Simulation summary

formula	symmetry	case	functional	remark	result	expt.
Ga3InN2As2	Pm	-	MS2	-	near-Fermi-level density of states (DOS, window half-width ≈ 0.2 eV) 0.105 states/eV per atom	-
PbCdTe2	Pmn21	-	DFT (PBEsol)	-	formation energy from the elements -0.28 eV/atom	-
Cu2PtCo	Cmmm	-	MACE-MPA-0 (machine-learned potential)	-	lowest optical phonon frequency at Γ (imaginary shown as negative) 76.46 cm⁻¹	-
PtRuGeSi	Pmn2_1	-	DFT (PBEsol)	-	cell volume per atom 14.6 Å3/atom	-
NbCuCs2Se4	Fddd	-	DFT (PBEsol)	-	theoretical band gap 1.65 eV	-
Al2BiLaO6	R32	biaxially strained by +2% in the (0001) plane	MACE-MPA-0 (machine-learned potential)	-	energy relative to the unstrained structure 10.95 meV atom⁻¹; average in-plane normal stress (+ tensile, − compressive) 7.598 GPa	-
Ti8Hf	Amm2	biaxially strained by +1% in the (001) plane	DFT (PBEsol)	-	cell length a 2.855 Å; cell length b 4.598 Å; unit-cell parameter c 23.52 Å; crystallographic density Dx 6.037 g/cc; mean distance to the closest neighbouring atom 2.683 Å; minimum first-shell coordination distance d_min of Hf 2.680 Å	-
HgY	Pm-3m	-	r2SCAN meta-GGA	-	near-Fermi-level density of states (DOS, window half-width ≈ 0.2 eV) 0.762 states/eV per atom; average Fermi velocity 4.829 10⁵ m/s; VRH shear modulus G 30.62 GPa; Hill-averaged Young's modulus 80.62 GPa; elastic tensor component C11 100.6 GPa; elastic tensor component C12 59.40 GPa	-
Al7NiPt2Ru4	P4mm	uniaxially strained by -2.4% along [110]	r2SCAN meta-GGA	-	theoretical band gap 0.00 eV	-
Ru3LaSi2	P6/mmm	-	DFT (PBE)	-	cell volume per atom 16.9 Å3/atom	Ru3LaSi2 (P63/m): volume = 16.55 Å³/atom (diffraction)
Al8Te2Se3S3	Cm	biaxially strained by -2.25% in the (100) plane	rev-vdW-DF2	-	cell volume per atom 24.7 Å3/atom	-
BaSrHfZrO6	F-43m	-	DFT (PBEsol)	-	cell volume per atom 14.2 Å3/atom	-
GeSiO4	P2	-	DFT (PBE)	-	mean bond length between the Ge site and its 4 nearest neighbours 1.754 Å	-
InVCSn	P3m1	under an applied pressure of 1 GPa	DFT (PBE)	-	cell volume per atom 19.6 Å3/atom	-
tin dioxide	-	ultrathin sheet	HSE06 hybrid DFT	-	theoretical band gap 4.19 eV	-
NbTa2N3	P-6	-	PW91	-	formation energy from the elements -1.18 eV/atom	-
CdZnCl4	C2/m	+3% shear strain between [010] and [001]	optB86b-vdW	-	theoretical band gap 3.58 eV	-
Cu2FeSnS4	I-42m	-	RPBE	-	near-Fermi-level density of states (DOS, window half-width ≈ 0.2 eV) 0.291 states/eV per atom; spin polarisation near the Fermi level -61.42 %; largest local magnetic moment (spin contribution) 3.160 Bohr magnetons	-
Mo3Ti2HfN6	P3m1	-	DFT (PBEsol)	-	cell volume per atom 10.0 Å3/atom	-
Hg5Se4Te	I-4m2	-	r2SCAN+rVV10	-	formation energy from the elements -0.20 eV/atom	-
AlGa5As6	C222	-	DFT (PBEsol)	doubtful: it includes the strain energy of another functional's geometry	formation energy from the elements -0.31 eV/atom	-
CdPbSe2	Cm	-	rev-vdW-DF2	-	cell volume per atom 26.7 Å3/atom	-
SnC	P63mc	started as P63mc	MACE-MPA-0 (machine-learned potential)	-	formation energy from the elements 0.74 eV/atom	-
Mg3S2Te	P3m1	-	PBE0	-	theoretical band gap 2.93 eV	-